alpha-Fe by AM05 => net magnetic moment 2.1 μB per atom [experiment: saturation moment per atom 2.2 μB (bcc)]
intermetallic Fe5Co2Pt2Ni in P4/mmm, tetragonal, -1% uniaxial strain along [110] by DFT-PBEsol => net magnetic moment 1.8 μB per atom
intermetallic Mn3Fe5 in Cmm2, orthorhombic by DFT-PBEsol => net magnetic moment 1.6 μB per atom
TiV3O8 (titanium vanadium oxide) in Cm, monoclinic, -1.2% biaxial strain in the (001) plane by DFT (LDA) => net magnetic moment 0.2 μB per atom
WReSe2Te2 in P3m1, trigonal by DFT-HSE06 => net magnetic moment 0.2 μB per atom
NaVTiO4 (sodium vanadium titanium oxide) in Pnma, orthorhombic by PBE+U => net magnetic moment 0.3 μB per atom
VAsBr in P3m1, +2% uniaxial strain along [1-100], other dimensions held by optB88-vdW => net magnetic moment 0.3 μB per atom
intermetallic Fe4RhCo3 in P4/mmm, tetragonal by DFT-PBEsol => net magnetic moment 2.2 μB per atom
intermetallic TiW2NbCo8 in P3m1, trigonal by vdW-DF-C09 (remark: doubtful) => net magnetic moment 0.0 μB per atom
intermetallic CoPd in P-6m2, hexagonal by PBE+D2 => net magnetic moment 1.1 μB per atom [experiment: CoPd (alloy, Fm-3m): saturation moment per atom 1.165 μB (magnetic induction)]
Sr2PbRuO6 in P4/mmm by DFT-PBE => net magnetic moment 0.3 μB per atom
Bi2RuAlO6 (bismuth ruthenium aluminum oxide) in Pmm2, orthorhombic by DFT-r2SCAN => net magnetic moment 0.1 μB per atom
gamma′-TiCo3, at 16 GPa by PW91 (remark: doubtful) => net magnetic moment 0.1 μB per atom
Mn2Fe2PdNi3 in Pmmm, +1.5% uniaxial strain along [010], other dimensions held by AM05 => net magnetic moment 1.9 μB per atom
Lu2ScTiO6 (lutetium scandium titanium oxide) in I4/m, tetragonal by DFT-r2SCAN => net magnetic moment 0.1 μB per atom
intermetallic RuIrCo2 in P4/mmm, tetragonal by DFT-PBE => net magnetic moment 0.4 μB per atom
ordered CoCuIn0.5Al0.5 in P-6m2, hexagonal by LDA (VWN) => net magnetic moment 0.3 μB per atom
intermetallic LaMnAu2 in P4/mmm, tetragonal, +2% biaxial strain in the (001) plane, other dimensions held by DFT-PBEsol => net magnetic moment 1.0 μB per atom
VNbO4 (vanadium niobium oxide) in I-4m2, tetragonal, +1% biaxial strain in the (100) plane, other dimensions held by DFT-PBEsol => net magnetic moment 0.3 μB per atom
MoOS in F-43m, cubic by DFT-PBEsol => net magnetic moment 0.7 μB per atom
RhCo4Ag in P-6, +4.5% biaxial strain in the (10-10) plane, other dimensions held by DFT-PBEsol => net magnetic moment 1.3 μB per atom
MnTe (manganese telluride) in P63/mmc, hexagonal, +2.4% biaxial strain in the (0001) plane by DFT-r2SCAN => net magnetic moment 1.7 μB per atom
GdScO3 (gadolinium scandium oxide) in Pnma, orthorhombic, +3% uniaxial strain along [100] by DFT-PBE => net magnetic moment 1.4 μB per atom
intermetallic Mn3Co in P4/mmm, tetragonal by DFT-PBE (remark: doubtful) => net magnetic moment 1.4 μB per atom